ordered Ga0.5Al0.5As (space group P3m1), at 0.5 GPa | PBE0@PBE | theoretical bandgap energy 2.2 eV
hcp Mn (space group P63/mmc) | DFT (r2SCAN) | atomic volume 10 Å³/atom; vs experiment: Mn (I-43m): volume 12.21 Å³/atom (298 K, diffraction)